HfVO4 [Cmmm] / GGA-PBE / lattice constant a 6.574 Å / lattice constant b 6.659 Å / lattice constant c 3.121 Å / density 7.134 g/cm³ / mean distance to the nearest neighbour 1.971 Å / shortest distance between two atoms 1.926 Å
Cd₂HgS₃ [Cmc2₁] / rev-vdW-DF2 / formation energy -0.57 eV/atom
Mo₃ReS₈, 2D slab / rev-vdW-DF2 / work function 4.57 eV
stishovite (O₂Si), (110) face, 5.9 Å film / rVV10 (remark: doubtful: it includes the strain energy of another functional's geometry) / surface energy 1.11 J/m2; vs experiment: O2Si (amorphous): mean surface energy 0.27 J/m² (surface enthalpy)
CdHgS₂Se₂Zn₂ [Pm], Bi_Hg center, 1 in 4 / MACE-MPA-0+D3(BJ) (machine-learned potential) / substitution energy 0.55 eV
rock-salt CaSe, neutral Liᵢ center, 32-atom cell / GGA-PBEsol / largest shift of a host atom 0.247 Å
MgSe₂Sr [P4/mmm] / PET-OMAD-S (machine-learned potential) / bulk modulus 53 GPa
perovskite CaO₃Sn(001) surface, 5.6 Å film / GGA-PBE / electron affinity 3.48 eV
corundum-type In2O3 [R-3c] / SevenNet-0+D3(BJ) (machine-learned potential) / volume 13.1 Å³/atom; vs experiment: volume 12.61 Å³/atom (diffraction)
AlGaInP₃(110) surface [C222₁], 15.9 Å film / r2SCAN meta-GGA / surface energy 1.45 J/m2
Al₃As₂P [I4̄m2] / revPBE (remark: doubtful: it includes the strain energy of another functional's geometry) / formation energy -0.53 eV/atom
willemite-II N₄Si₃ [I4̄3d], neutral V_N center, 28-atom cell, Si-rich / GGA-PBE / formation energy 3.42 eV
ordered GaP₀.₅As₀.₅ [Cm] / SCAN / theoretical widest gap near the Fermi level 1.186 eV / theoretical gap between filled and empty levels 1.186 eV; vs experiment: GaP0.5As0.5 (alloy, F-43m): band gap 2.05 eV
Br₆CsRbTe [F4̄3m] / GGA-PBE / theoretical widest gap near the Fermi level 2.107 eV / theoretical gap between filled and empty levels 2.107 eV
face-centered cubic Sn / GGA-PBE / density of states within about 0.2 eV of the Fermi level 0.548 states/eV per atom / mean Fermi velocity 14.48 10⁵ m/s
Cu₂Sb₂Sr(100) surface [P4/nmm], 4.5 Å film / GGA-PBE (remark: doubtful: it includes the strain energy of another functional's geometry) / surface energy 0.62 J/m2
δ′-Al₃Li(111) surface, 7.0 Å film / PBE+D3(BJ) (remark: doubtful: it includes the strain energy of another functional's geometry) / surface energy 1.11 J/m2
SiGe [Imm2], neutral Si vacancy (site 3 of 5), 30-atom cell / GFN1-xTB (tight binding) / theoretical gap between filled and empty levels 0.000 eV
SOD-OZn / HSE06@PBE / theoretical band gap 2.72 eV; vs experiment: OZn (phase not stated): band gap 3.4 eV (Zn-excess phosphor)
ferroelectric orthorhombic O₂Zr(100) surface, 8.0 Å film / SevenNet-0 (machine-learned potential) / surface energy 1.00 J/m2; vs experiment: O2Zr (amorphous): mean surface energy 0.5 J/m² (surface in air, drop solution calorimetry)
ordered AlAs₀.₅Sb₀.₅(112̄0) surface [R3m], 10.6 Å film / HSE06@PBE / electron affinity 4.19 eV
GeAlAsSe [P4/mmm], (110) surface, 8.2 Å film / rVV10 / work function 4.19 eV
cinnabar-type HgTe / GGA-PBE / formation energy -0.11 eV/atom; vs experiment: HgTe (F-43m): formation enthalpy -33.9 kJ/mol (298 K)
2H-Te₂W [P6₃/mmc] / vdW-DF-cx / formation energy -0.06 eV/atom; vs experiment: Te2W (Pmn21): formation enthalpy -38 kJ/mol (single crystal, 298.15 K, fluorine combustion calorimetry)